First-principles data

Compound & Space group & Case & experiment & Theory & Remark & Result \\
\hline
cobalt & No. 225 & - & saturation moment per atom 1.7 μB (close-packed cubic) & GGA-PBE & - & magnetization M 1.66 Bohr magnetons per atom \\
rock-salt ZrN & Fm-3m & - & volume 11.99 Å³/atom (diffraction) & DFT-LDA & - & volume 11.7 Å^3/atom \\
tungsten disilicide & No. 225 & - & - & PW91 & doubtful & avg. Fermi velocity vF 4.643 10⁵ m/s \\
Pt2Ni6GeSi7 & No. 6 & - & - & GGA-PBE & - & cell parameter a 5.319 Å; unit-cell edge length b 3.434 Å; unit-cell edge length c 11.59 Å; density ρ 7.938 g/cc; average nearest-neighbour interatomic distance 2.327 Å; angle β between the conventional lattice vectors a and c 90.28 degrees \\
HgBe3S3Se & No. 156 & - & - & PET-OMat-S+D3(BJ) (machine-learned potential) & - & bulk modulus K 79 GPa \\
IrO2 & P42/mnm & - & volume 10.68 Å³/atom (diffraction) & r²SCAN & - & volume 10.8 Å^3/atom \\
InGa3Al2P6 & Cm & - & - & GFN1-xTB (tight binding) & - & volume 22.6 Å^3/atom \\
Pb3Zr2Se7 & No. 139 & - & - & GGA-PBEsol & - & density ρ 6.822 g/cc; average nearest-neighbour interatomic distance 2.708 Å; cell parameter a 5.186 Å; unit-cell edge length c 24.56 Å; mean bond length between the Se site and its 2 nearest neighbours 2.651 Å \\
Sc3InN4 & No. 221 & pressure: 5 GPa & - & r²SCAN & - & volume 11.5 Å^3/atom \\
stannite Cu2ZnGeTe4 & - & (100) plane strained biaxially by +2% & - & PET-OMat-S (machine-learned potential) & - & volume 28.5 Å^3/atom \\
BaSrTiPbO6 & No. 25 & (001) plane strained biaxially by +2.4% & - & r²SCAN & - & cell parameter a 5.877 Å; unit-cell edge length b 5.912 Å; unit-cell edge length c 4.167 Å; density ρ 6.607 g/cc; average nearest-neighbour interatomic distance 2.127 Å; shortest Ba–X distance (X in the first shell) 2.877 Å \\
Ga3Al3N5As & No. 8 & (010) plane strained biaxially by -2% & - & GGA-PBE & - & cell parameter a 12.08 Å; unit-cell edge length b 3.350 Å; unit-cell edge length c 7.719 Å; density ρ 4.806 g/cc; average nearest-neighbour interatomic distance 1.970 Å; shortest Ga–X distance (X in the first shell) 1.954 Å \\
NdRuO3 & No. 221 & - & - & MACE-MPA-0 (machine-learned potential) & - & volume 12.5 Å^3/atom \\
In3GaSe4 & Pm & -3.6% uniaxial strain along [100], other dimensions held & - & HSE06@PBE & - & calculated E_gap 1.24 eV \\
Na3Cl2Br & No. 139 & (110) plane strained biaxially by +2% & - & GGA-PBE & - & strain energy 2.149 meV atom⁻¹; avg. in-plane stress (+ = tension) 0.844 GPa \\
tricobalt carbide & No. 62 & -2.4% uniaxial strain parallel to [100] & - & GGA-PBEsol & - & maximum first-shell bond length around carbon 1.958 Å; mean transverse normal strain 0.844 % \\